Computed values

HSE06 run on SrYb(CN2)Br2 (Cm) finished: calculated band gap = 2.91 eV
r2SCAN+U run on AgMnO3 (Cmmm) finished: calculated band gap = 0.00 eV
HSE06 run on iron oxyfluoride (FeOF) (No. 4) finished: calculated band gap = 3.53 eV
HSE06 run on CuPd2Se4 (No. 227) finished: calculated band gap = 0.00 eV
HSE06 run on C26H30Cu2N4O10 (No. 2) finished: calculated band gap = 4.00 eV
r2SCAN run on Pb4AlSb3O13 (No. 160) finished: calculated band gap = 1.59 eV
r2SCAN run on Sc4MgRh2 (No. 166) finished: calculated band gap = 0.00 eV
HSE06 run on Fe3Sn2S2 (R-3m) finished: calculated band gap = 0.00 eV
HSE06 run on PtSe (No. 131) finished: calculated band gap = 0.93 eV
HSE06 run on Cs2KNaTe2 (No. 72) finished: calculated band gap = 2.88 eV
HSE06 run on KLiS (P63/mmc) finished: calculated band gap = 3.83 eV
HSE06 run on BaAg2SnSe4 (No. 40) finished: calculated band gap = 1.58 eV; vs expt.: BaAg2SnSe4 (I222): band gap = 1.42 eV (298 K, diffuse reflectance)